{"compound": "Ti2Pd9Ge", "space_group": "P4/mmm", "system": "Zn at the Pd position (site 3 of 4), sublattice concentration 1/36", "method": "HISS", "D(E) averaged from about 0.4 eV below to about 0.4 eV above E_F [states/eV per atom]": 0.284}
{"compound": "Hf4SbAsP2", "space_group": "P-6m2", "system": "(11-20) surface, 7.4 Å film", "method": "rev-vdW-DF2", "D(E) averaged from about 0.2 eV below to about 0.2 eV above E_F [states/eV per atom]": 0.601}
{"compound": "In5N3P2", "space_group": "Cm", "system": "Hg at the In position (site 3 of 5), sublattice concentration 1/15", "method": "r2SCAN+SOC", "D(E) averaged from about 0.4 eV below to about 0.4 eV above E_F [states/eV per atom]": 0.119}
{"compound": "BaMg2", "space_group": "P63/mmc", "method": "SCAN", "D(E) averaged from about 0.4 eV below to about 0.4 eV above E_F [states/eV per atom]": 0.784}
{"compound": "Ga2Al2PAs3", "space_group": "Pmm2", "method": "GFN1-xTB (tight binding)", "cell volume per atom [A^3/atom]": 22}
{"compound": "AlB2-type yttrium diboride(10-11) surface", "system": "film 20.5 angstroms in thickness", "method": "r2SCAN", "mean NN distance [Å]": 2.131, "extent of the slab's atomic coordinates along the surface normal [Å]": 18.58, "shortest interatomic distance [Å]": 1.802}
{"compound": "ZrTaC2", "space_group": "C2/m", "system": "neutral interstitial C, 32-atom supercell, elemental reference states", "method": "PET-OMat-S (machine-learned potential)", "formation energy [eV]": 4.3}
{"compound": "ZrCuGaS3", "space_group": "Cmcm", "system": "neutral antisite S on the Cu sublattice, supercell size: 36 atoms", "method": "HSE06", "calculated maximum gap around the Fermi energy [eV]": 0.938, "calculated energy gap between occupied and unoccupied states [eV]": 0.000}
{"compound": "tetragonal silver indium disulfide", "method": "HSE06", "calculated maximum gap around the Fermi energy [eV]": 1.469, "calculated energy gap between occupied and unoccupied states [eV]": 1.469, "experimental value": "band gap = 1.87 eV (tetragonal chalcopyrite)"}
{"compound": "Hf3MnN", "space_group": "Cmcm", "method": "PBEsol", "bulk modulus [GPa]": 187}
{"compound": "Ru2AgCu3", "space_group": "Amm2", "system": "(010) surface, 5.0 Å film", "method": "r2SCAN", "D(E) averaged from about 0.2 eV below to about 0.2 eV above E_F [states/eV per atom]": 1.040}
{"compound": "Zr3TiNb2N6", "space_group": "P1", "system": "neutral missing Zr atom (site 3 of 3), 24-atom supercell, elemental reference states", "method": "r2SCAN", "formation energy [eV]": 2.1}
{"compound": "Cu3NiTe2Se2", "space_group": "Cmm2", "method": "PBEsol", "bulk modulus [GPa]": 31}
{"compound": "SnGe7Si4", "space_group": "Pm", "system": "neutral H interstitial, 24-atom cell, from the pure elements", "method": "r2SCAN", "remark": "doubtful", "formation energy [eV]": 1.5}
{"compound": "LaRh6Se8", "space_group": "R-3", "system": "neutral Se vacancy (3-fold site), 30-atom cell", "method": "r2SCAN-L", "D(E) averaged from about 0.4 eV below to about 0.4 eV above E_F [states/eV per atom]": 0.536}
{"compound": "NiPd2Fe", "space_group": "P4/mmm", "method": "LDA", "calculated energy band gap [eV]": 0.0}
{"compound": "Nb4SbSe8", "space_group": "F-43m", "system": "(001) surface, 10.6 Å film", "method": "r2SCAN", "WF [eV]": 4.9}
{"compound": "CsMnBr3 (caesium manganese bromide)", "space_group": "P6_3/mmc", "method": "PBEsol", "remark": "not the ground state", "second-order elastic constant C44 [GPa]": 2.39, "maximum local spin moment [μB]": 4.457, "Poisson's ratio (Hill)": 0.323, "experimental value": "C44 = 2.9 GPa (single crystal, 298 K, ultrasonic phase comparison), ordered moment = 3.3 μB (for Mn, neutron diffraction)"}
{"compound": "pseudobrookite-type magnesium dititanate", "system": "Ge at the Mg position, sublattice concentration 1/6", "method": "r2SCAN", "calculated maximum gap around the Fermi energy [eV]": 2.425, "calculated energy gap between occupied and unoccupied states [eV]": 0.804, "experimental value": "undoped MgTi2O5 (Cmcm): band gap = 3.6 eV (298 K)"}
{"compound": "Cd6SSe4Te", "space_group": "Cm", "system": "neutral Cd vacancy (site 2 of 6), 36-atom cell, from the pure elements", "method": "PET-OMAD-S (machine-learned potential)", "formation energy [eV]": 2.8}
{"compound": "PdAu2Ag5", "space_group": "Pbam", "method": "r2SCAN-L", "D(E) averaged from about 0.4 eV below to about 0.4 eV above E_F [states/eV per atom]": 0.288}
{"compound": "Nb2W2S5Te3", "space_group": "P3m1", "system": "neutral antisite S on the Te sublattice (site 2 of 3), 36-atom supercell, elemental reference states", "method": "r2SCAN+D3(BJ)", "formation energy [eV]": -1.5}
{"compound": "SnPt2O6", "space_group": "C2/m", "method": "rVV10", "remark": "without LO-TO splitting", "top zone-centre optical mode [1/cm]": 549}
{"compound": "Pt2GeSn", "space_group": "Pmmn", "system": "(001) surface, 13.7 Å film", "method": "optB88-vdW", "D(E) averaged from about 0.2 eV below to about 0.2 eV above E_F [states/eV per atom]": 0.420}
{"compound": "theta-aluminum(III) oxide", "system": "neutral missing Al atom (4-fold site), supercell size: 30 atoms", "method": "PBEsol", "cell spin magnetic moment [μB]": 3, "maximum local spin moment [μB]": 0.609}
{"compound": "SrCuBi", "space_group": "P-6m2", "system": "Sb at the Bi position, sublattice concentration 1/8", "method": "PBEsol", "D(E) averaged from about 0.4 eV below to about 0.4 eV above E_F [states/eV per atom]": 0.280}
{"compound": "CsK3Na4Se2Te2", "space_group": "I4mm", "method": "PBEsol", "bulk modulus [GPa]": 19}
{"compound": "Bi2SbTe(10-10) surface", "space_group": "R-3m", "system": "film 4.0 angstroms in thickness", "method": "HSE06", "calculated energy band gap [eV]": 0.0}
{"compound": "MgCu2GeTe4", "space_group": "I-42m", "system": "As at the Te position, As doping level: 12.5%", "method": "HSE06", "calculated maximum gap around the Fermi energy [eV]": 0.737, "calculated energy gap between occupied and unoccupied states [eV]": 0.000}
{"compound": "MgGaAlO4", "space_group": "C2/m", "system": "neutral antisite Al on the Mg sublattice, supercell size: 42 atoms", "method": "PBEsol", "calculated maximum gap around the Fermi energy [eV]": 3.339, "calculated energy gap between occupied and unoccupied states [eV]": 0.000}
{"compound": "Zr3Au", "space_group": "P4/mmm", "method": "MS-B86bl", "D(E) averaged from about 0.2 eV below to about 0.2 eV above E_F [states/eV per atom]": 0.766}
{"compound": "Sc2Co3In", "space_group": "P63/mmc", "method": "r2SCAN", "remark": "doubtful", "cell volume per atom [A^3/atom]": 16}